orthorhombic PSF3 (trifluorophosphine sulfide) (space group No. 31) (at 1.5 GPa) was studied in rVV10, where its atomic volume equals 16.4 A^3/atom.
PbZn3S2Te2 (space group R3m) (on the lattice of CdZn3S2Te2) was studied in r2SCAN meta-GGA, where its theoretical direct gap Eg,dir equals 1.073 eV.
Within rMGGAC, HfS3 (space group P21/m) (+3% uniaxial strain along [100]) is found to have a theoretical direct gap Eg,dir of 1.693 eV. In the lab, HfS3 (monoclinic ZrSe3-type, P21/m) shows a smallest direct gap of 2.3 eV (nanostructure, UV-vis-NIR absorption).
hexagonal NbSi2C3 (space group No. 186) was studied in MS-PBEl, where its ΔHf equals 0.03 eV per atom.